Computed values

Crystal	Symmetry	Case	Theory	Remark	Result	expt.
tetragonal In2GaAlP4	No. 82	biaxially strained by -2% in the (100) plane	PBE0@PBE	-	theoretical smallest direct gap 2.778 eV	-
orthorhombic TaNb3C2N2	No. 25	biaxially strained by -0.75% in the (100) plane	PBEsol	doubtful: the k-mesh, or the interpolation on it, may be too coarse	density of states within about 0.2 eV of the Fermi level 0.451 states/eV per atom	-
corundum-type Ti2O3	-	-	PBEsol	-	density 4.687 g/cm³; mean distance to the nearest neighbour 1.999 Å; lattice constant a 5.042 Å; lattice constant c 13.88 Å; mean distance from the Ti site to its 6 nearest neighbours 2.027 Å	density 4.574 g/cm³ (X-ray), a = 5.148, c = 13.636 Å (298 K)
monoclinic CsNiSi3O8	No. 5	-	r2SCAN	-	largest spin moment on one atom 2.020 μB	-
Hf3SnO8	P2/m	at 3 GPa	GW (G0W0 from PBEsol)	-	theoretical smallest direct gap 4.727 eV	-
monoclinic Ga2NP	No. 8	+1% [001] uniaxial strain	PBEsol	-	longest distance from P to its first shell of neighbours 2.363 Å; mean transverse strain -0.236 %	-
trigonal MgCdZn2O4	No. 156	P3m1 ordered phase, 30% dissimilar pairs	PBEsol	-	density 5.344 g/cm³; mean distance to the nearest neighbour 1.991 Å; lattice constant a 3.312 Å; lattice constant c 21.68 Å	-
tetragonal Na2Li3F5	No. 139	-	LDA (VWN)	-	mean electron effective mass 0.80 m_e	-
TaS2	-	2D sheet, under an in-plane biaxial strain of +2%	PBEsol	-	theoretical band gap 0.00 eV	-
trigonal Bi2TeSe	No. 156	-	GFN1-xTB (tight binding)	without LO-TO splitting	highest zone-center phonon frequency 210 cm-1	-
Cs3La3Si2Cl4	Cc	-	HSE06@PBE	-	theoretical band gap 1.29 eV	-
ZrSi2-type HfGe2	-	[010]–[001] shear strain: +4.5%	PBEsol	-	mean distance to the nearest neighbour 2.638 Å; shortest distance from Ge to its first shell of neighbours 2.536 Å; longest distance from Ge to its first shell of neighbours 2.906 Å	-